DFT results

Be₂Si₂As₃P (Pm, No. 6) by DFT (PBEsol) → density of states within about 0.4 eV of the Fermi energy 0.087 states/eV per atom, ΔE_mix vs. R3m BeSiP₂ and R3m BeSiAs₂ 15.81 meV/atom
Zn₂Al₅ (C2/m, No. 12), (001) biaxial strain ε = +1.5% (a {311} plane of the underlying cubic structure) by DFT (r2SCAN) → density of states within about 0.4 eV of the Fermi energy 0.348 states/eV per atom
ReVS₃Te (Pmn2₁, No. 31), 2D slab, 1 layer thick by PBE+D3(BJ) (remark: doubtful) → electron affinity 3.76 eV
Mg₄CdO₅ (Immm, No. 71) by SevenNet-0 (machine-learned potential) → VRH shear modulus G 71.69 GPa, E_VRH 185.2 GPa, Poisson's ratio (Hill) 0.291, polycrystalline longitudinal sound velocity 7.304 km s⁻¹, shear sound speed (polycrystalline) 3.962 km s⁻¹, elastic-constant Debye temperature TD 600.5 K
ScTlS₂ (P6₃/mmc, No. 194), tin replacing scandium, doped with 12.5% tin by PBE0 → computed widest band gap in the vicinity of the Fermi level 0.357 eV, computed gap between the highest occupied and lowest unoccupied levels 0.000 eV; vs observed: undoped ScTlS2 (P63/mmc): band gap = 1.51 eV (optical)
Hf₃S₅Se (P3m1, No. 156), zirconium replacing hafnium (site 3 of 3), 1 out of 12 by rev-vdW-DF2 → computed widest band gap in the vicinity of the Fermi level 0.439 eV, computed gap between the highest occupied and lowest unoccupied levels 0.439 eV; vs observed: undoped Hf3S5Se (alloy, P-3m1): band gap = 1.73 eV (300 K, optical absorption edge)
GaScO₃ (Cm, No. 8), neutral oxygen-site vacancy (next to 1 Ga and 3 Sc), simulation box of 30 atoms by PBE0+D3(BJ)-ATM → computed widest band gap in the vicinity of the Fermi level 3.618 eV, computed gap between the highest occupied and lowest unoccupied levels 3.618 eV
KMnP (P4/nmm, No. 129) by DFT (PBE) (remark: not the ground state) → net magnetic moment μ 0.58 Bohr magnetons per atom
AlBN₂ (Pmc2₁, No. 26), mercury replacing aluminum, doped with 25% mercury by DFT (PBEsol) → a 2.793 angstrom, lattice parameter b 5.229 angstrom, lattice constant c 4.675 angstrom, ⟨dNN⟩ (dopant site, 4-fold coordination) 2.120 angstrom, relative variation of the volume per atom 5.980 %
Li₂CdSnGe₂ (R3m, No. 160) by PET-OMAD-S (machine-learned potential) → minimum optical phonon frequency ω_min at the Γ point (imaginary modes negative) 34.31 cm⁻¹
Hf₃Se₄STe, 2D slab by PET-OMat-S (machine-learned potential) (remark: doubtful: the cell and its end members may not have kept one structure) → mixing energy relative to isostructural Hf₃Se₅Te and Hf₃S₅Te sheets 0.018 meV/atom
rock-salt ZrN(110) slab (Fm3̄m, No. 225), t_film = 9.7 Å by DFT (PBEsol) → average nearest-neighbor distance ⟨dNN⟩ 2.200 angstrom, slab thickness d between the centres of the outermost atoms 7.881 angstrom, minimum nearest-neighbour distance 2.157 angstrom